At the r²SCAN level, Ba2BiOsO6 (R-3) shows an Os spin moment magnitude (with SOC) of 1.32 μ_B.

At the r2SCAN+rVV10 level, CuPSe4 (C2/c) shows a splitting of the top two valence bands of 0.00 eV.

According to r²SCAN, Zr2CoGa8 (P4/mmm) has a B0 of 112 GPa.

According to r²SCAN, Y2RhAuAl4 (Amm2) has a width of the hyperbolic region of 0.00 eV and an average interband ε₂ between 800 and 2500 nm of 26.

At the r²SCAN level, Sr2GaZrS5 (Cmc2_1) shows a mean net atomic charge of Sr from Bader analysis of 1.54 e, a mean net atomic charge of Ga from Bader analysis of 1.24 e, a mean net atomic charge of Zr from Bader analysis of 1.96 e and a mean net atomic charge of S from Bader analysis of -1.26 e.

According to r²SCAN, Sr2(CN2)Br2 (C2/m) has an average volume per atom of 23.1 Å³/atom.

At the HSE level, Na2FeAtO6 (P21/c) shows a calculated E_gap of 1.34 eV.

Experiment gives Ba2InO3F (P4/nmm) a band gap of 4.28 eV (powder, diffuse reflectance). According to HSE, Ba2InO3F (P4/nmm) has a calculated E_gap of 3.62 eV.

At the r²SCAN level, Hf5Ge2Sb2 (Cmce) shows a mean net atomic charge of Hf from Bader analysis of 1.30 e, a mean net atomic charge of Ge from Bader analysis of -1.67 e and a mean net atomic charge of Sb from Bader analysis of -1.58 e.

According to r²SCAN, YRu2B2 (Fddd) has an Y 4d contribution to N(EF) in states per eV per Y atom of 0.18, a Ru 4d contribution to N(EF) in states per eV per Ru atom of 0.42 and a B 2p contribution to N(EF) in states per eV per B atom of 0.094.

At the r2SCAN + spin-orbit coupling level, YTaPd2Sn2 (Pmn2_1) shows a valence-band spin-splitting energy of 12 meV, a valence-band spin-splitting coefficient α of 0.13 eV Å, a conduction band spin-splitting energy of 23 meV and a CB spin-splitting coefficient α of 0.40 eV Å.

At the r2SCAN+U level, K2CoCl4F2 (C2/m) shows a total magnetic moment per atom of 0.00 Bohr magnetons per atom.

According to r²SCAN, Y2PdPt3Al4 (P-4m2) has an Y 4d contribution to N(EF) in states per eV per Y atom of 1.07, a Pd 4d contribution to N(EF) in states per eV per Pd atom of 0.43, a Pt 5d contribution to N(EF) in states per eV per Pt atom of 0.35 and an Al 3p contribution to N(EF) in states per eV per Al atom of 0.64.

According to r2SCAN+rVV10, VOTe (Pmmn) has a slope of ln(magnetic moment) vs. ln(volume) of 0.27 and a bulk modulus under hydrostatic loading of 37.3 GPa.

At the r2SCAN+rVV10 level, Cs2Y2NpS6 (C2/m) shows an average Bader volume per Cs atom of 37.3 Å³, an average Bader volume per Y atom of 14.6 Å³, an average Bader volume per Np atom of 19.1 Å³ and an average Bader volume per S atom of 33.5 Å³.

According to r²SCAN, La2MnAu3Ge4 (P-4m2) has an electron occupation of the 5d subshell per lanthanum atom of 2.1, a lanthanum 5d band centre (filled states only, Fermi level at zero) of -2.84 eV, an electron occupation of the 4f subshell per lanthanum atom of 0.2, a lanthanum 4f band centre (filled states only, Fermi level at zero) of -1.93 eV, an electron occupation of the 3d subshell per manganese atom of 5.5 and a manganese 3d band centre (filled states only, Fermi level at zero) of -3.41 eV.

As measured, Li3Sb (P63/mmc) has a density of 2.96 g/cm³ (hexagonal, calculated density). According to r²SCAN, hexagonal Li3Sb (P63/mmc) has a G of 25.8 GPa, a Young's modulus of 59.9 GPa, a lateral contraction ratio ν of 0.16, a mass per unit volume of 3.00 g cm⁻³, a bulk modulus under hydrostatic loading of 29.4 GPa and a universal elastic anisotropy (AU) of 0.62.

At the r²SCAN level, Zr2Ru12P7 (P-6) shows an average Bader volume per Zr atom of 13.6 Å³, an average Bader volume per Ru atom of 14.5 Å³ and an average Bader volume per P atom of 12.7 Å³.

According to r2SCAN+rVV10 shifted to the HSE06 gap, C5H5N6NaO (P2_1/c) has a direct optical absorption onset E_onset at 1 μm⁻¹ of 4.60 eV, a calculated onset–gap separation (E_onset − E_gap) of 0.06 eV, a direct optical absorption onset E_onset at 10 μm⁻¹ of 4.66 eV, a coefficient of direct absorption for 589 nm light of 0.00 per μm and an ideal solar cell efficiency η (thickness L = 0.5 μm, direct absorption) of 0.0 %.

At the r²SCAN level, Tb4Co3Ga16 (P4/mmm) shows a stiffness coefficient c11 of 185 GPa, a stiffness coefficient c12 of 66.0 GPa, a stiffness coefficient c13 of 47.7 GPa, a stiffness coefficient c33 of 190 GPa, a stiffness coefficient c44 of 60.3 GPa and a stiffness coefficient c66 of 85.3 GPa.

At the r²SCAN level, Sc2ZrRu (Immm) shows an electron occupation of the 3d subshell per scandium atom of 1.9, a scandium 3d band centre (filled states only, Fermi level at zero) of -1.37 eV, an electron occupation of the 4d subshell per zirconium atom of 3.0, a zirconium 4d band centre (filled states only, Fermi level at zero) of -1.62 eV, an electron occupation of the 4d subshell per ruthenium atom of 7.5 and a ruthenium 4d band centre (filled states only, Fermi level at zero) of -2.28 eV.

According to r²SCAN, MgAu3Al2 (P4/mmm) has an Au 5d contribution to N(EF) in states per eV per Au atom of 0.069 and an Al 3p contribution to N(EF) in states per eV per Al atom of 0.24.

According to r²SCAN, Ti4VSi3 (I4/mcm) has a product of resistivity and electron mean free path along the least favourable axis of 28.6 ×10⁻¹⁶ Ω m².

At the r²SCAN level, La7Pd17P12 (C2/m) shows an average Bader volume per La atom of 20.3 Å³, an average Bader volume per Pd atom of 17.3 Å³ and an average Bader volume per P atom of 17.2 Å³.